DFT results

r²SCAN+rVV10 predicts that SnSiTe₃ (space group P-31m, trigonal) has a net spin moment of 0.0 μ_B/atom.
r2SCAN meta-GGA predicts that Ti2N (space group Fd-3m) has a mean atomic volume of 12 Å^3/atom. Experimentally, Ti2N (I41/amd) has a volume of 12.58 Å³/atom (diffraction).
r2SCAN meta-GGA predicts that the (010) surface of In3AlN4 (space group Cm) has an ionization potential (IP) of 5.5 eV.
r²SCAN+rVV10 gives Ga7Te10 (space group R32) a theoretical density of 5.48 g/cm^3, an energy relative to competing phases of -2 meV atom⁻¹ and a cohesive energy Ec of 3.11 eV/atom.
r2SCAN meta-GGA gives the (101) facet of Pd₅InAl₂ (space group I4/mmm, tetragonal) a surface energy per unit area of 1.5 J m-2.
r2SCAN meta-GGA gives Li₃Cu₈ (space group P-1, triclinic) a mean atomic volume of 12 Å^3/atom.
RPBE gives the (011) surface of Ba4Ag2O (space group P21/m) (remark: relaxed again to a volume 8% larger than its try's) a RPBE-calculated adsorption energy E_ads for CO of -0.57 eV, a C adsorption energy (RPBE) of 3.60 eV and a RPBE-calculated ΔE_ads(C) − ΔE_ads(CO) of 4.17 eV.
r²SCAN+rVV10 predicts that SrRuSi₂ (space group P2₁/m, monoclinic) has a net spin moment of 0.0 μ_B/atom.
HSE06 hybrid DFT predicts that Zn2Ga2O5 (space group Pbca) has a computed minimum direct band gap of 2.97 eV.
HSE06, as a correction to r²SCAN gives the (10-10) facet of SrSnO₃ (space group P6₃/mmc, hexagonal) a HSE06 electron affinity of 3.52 eV and a HSE06 ionization potential of 6.42 eV. When SrSnO3 (Pnma) is measured, the ionisation energy is 7.923 eV (film, 11 nm, in situ UPS).
r²SCAN+rVV10 gives TiV2Mo (space group Immm) an enthalpy of formation of 0.0 eV/atom.
r²SCAN+rVV10 gives the (101) facet of Cs₂HoF₅ (space group Pnma, orthorhombic) (remark: 4f levels left out) an ionisation potential from a semi-local functional of 6.90 eV and a χ (semilocal DFT) of -0.48 eV.
r²SCAN+rVV10 predicts that Sc4SbS2 (space group Cmcm) has a bulk modulus B0 of 94 GPa.
r2SCAN meta-GGA gives the (013) surface of Co2Si (space group Pnma) an adsorption energy of the undissociated H₂O molecule with the r²SCAN meta-GGA of -0.47 eV.
r2SCAN meta-GGA predicts that MnNi₁₂Sb₃ (space group P4/mmm, tetragonal) (remark: the magnetic order is undecided) has a net spin moment of 0.4 μ_B/atom.
r2SCAN meta-GGA gives the (001) surface of Fe4Al3 (space group I4/mmm) an oxygen adsorption energy calculated with the r²SCAN functional of -1.232 eV.
r2SCAN meta-GGA predicts that Nb5Ir7 (space group Pmm2) has a mean atomic volume of 16 Å^3/atom.
r2SCAN meta-GGA predicts that the (013) surface of SmCu6In6 (space group Immm) has a surface energy per unit area of 1.1 J m-2.
r2SCAN meta-GGA predicts that Ta₂Cr₂C₃ (space group R-3m, rhombohedral) has a mean atomic volume of 11 Å^3/atom.
r²SCAN+rVV10 predicts that the (120) facet of Cd₅OS₄ (space group I-4, tetragonal) has an ionisation potential from a semi-local functional of 6.25 eV and a χ (semilocal DFT) of 5.17 eV.
HSE06 hybrid DFT gives Ba3Al2N4 (space group Pnna) (temperature: 300) a maximum directional lattice thermal conductivity κ_lat at T = 300 K (BTE with HSE06 force constants) of 5.48 W m⁻¹ K⁻¹, an isotopically pure mean κL at 300 K (HSE06, BTE) of 2.97 W m⁻¹ K⁻¹, a relative weight of the four-phonon channel in the scattering of phonons that carry heat, from HSE06-based Boltzmann transport at 300 K of 6.5 %, a phonon mean free path at 50% cumulative lattice thermal conductivity at 300 K (BTE, HSE06) of 6.0 nm, a κph(300 K) along a from HSE06 Boltzmann transport calculations of 1.66 W m⁻¹ K⁻¹ and a κL along b at 300 K (BTE, HSE06) of 5.48 W m⁻¹ K⁻¹.
r²SCAN+rVV10 gives the (110) facet of KAu₂Bi₄ (space group P4₂/mnm, tetragonal) a surface energy per unit area of 0.5 J m-2.
r2SCAN meta-GGA predicts that Ag₈PdGa₇O₁₆ (space group C2/m, monoclinic) has a bulk modulus B0 of 157 GPa.
r²SCAN+rVV10 gives the (103) facet of CaPd₂P₂ (space group I4/mmm, tetragonal) a surface energy per unit area of 1.1 J m-2.